Calculated properties

optB88-vdW gives ZrTaSiGe in #47 a V/N of 17.8 Å³ per atom.
DFT-PBEsol gives the silver mercury iodide Ag₂HgI₄ in #82 (remark: without LO-TO splitting) a highest optical phonon frequency at Γ of 130 1/cm.
MACE-MPA-0 (machine-learned potential) predicts that the lanthanum scandium titanium oxide La₂ScTiO₆ in #225 has a ΔE_f of -3.44 eV atom⁻¹.
DFT-PBE predicts that the indium yttrium aluminum nitride In₂YAlN₄ in #6 has a V/N of 15.0 Å³ per atom.
r2SCAN+rVV10 gives Li₄CaCdSn₂ intermetallic in #166 (lattice parameters set to Li₄CaCdGe₂ values) a DOS near E_F (about ±0.2 eV) of 0.191 states/eV per atom.
DFT-PBE predicts that the indium scandium selenide InScSe₃ in #167 has an electron effective mass m* of 0.45 m_0.
rigid-ion Morse (force field) predicts that the magnesium zinc scandium oxide MgZnSc₄O₈ in #216 (remark: without LO-TO splitting) has a highest optical phonon frequency at Γ of 740 1/cm.
DFT-PBEsol gives LaNi₄Cu intermetallic in #187 (+0.5% uniaxial deformation along [0001]) a DOS near E_F (about ±0.2 eV) of 0.955 states/eV per atom, a near-E_F spin polarization of -26.65 %, a largest atomic spin magnetic moment of 0.145 μ_B, an E_strained − E_unstrained of 0.264 meV atom⁻¹ and a stress along the uniaxial loading direction (positive for tension) of 1.008 GPa.
WC predicts that Ruddlesden-Popper Sr₂SnO₄ in #139 (+2% biaxial strain parallel to (001)) has a computed energy band gap of 2.26 eV. Measurements on unstrained Sr2SnO4 (Cmce) find an optical gap of 4.6 eV (roughly, at an unstated temperature, by optical absorption).
SCAN gives Ge₂Ga₂Te₅ in #164 (remark: doubtful: it includes the strain energy of another functional's geometry) a ΔE_f of -0.10 eV atom⁻¹.
DFT (LDA) predicts that the lead titanium tin oxide Pb₂TiSnO₆ in #25 (-2.4% biaxial strain parallel to (001)) has a computed energy band gap of 1.83 eV.
DFT-PBEsol predicts that the barium strontium titanium oxide BaSrTi₂O₆ in #225 (-3% uniaxial deformation along [111]) has a unit-cell parameter a of 7.825 Å, a density of 5.782 g/cc, an average distance from each atom to its closest neighbor of 2.111 Å, a min. Ba–1NN distance of 2.732 Å, a longest Ba–neighbour distance in the first coordination sphere of 2.801 Å and a mean ε_trans of 0.724 %.
PET-OMat-S (machine-learned potential) gives FeAl intermetallic in #221 (under biaxial strain of +1.6% in the (001) plane, other dimensions fixed) a frequency of the lowest Γ-point optical mode (negative values denote imaginary frequencies) of 319.6 1/cm.
PET-OMat-S (machine-learned potential) gives GaAl₄BN₆ in #156 a bulk elastic modulus of 200 GPa.
DFT-PBEsol gives NaLiTa2Se6 in R3 a V/N of 22.6 Å³ per atom.
DFT-PBEsol gives the iridium platinum germanide IrPtGe₂ in #31 (-1.6% biaxial strain parallel to (001)) a DOS near E_F (about ±0.2 eV) of 0.145 states/eV per atom, an E_strained − E_unstrained of 8.272 meV atom⁻¹ and a mean in-plane stress σ_∥ (positive = tensile) of -5.245 GPa.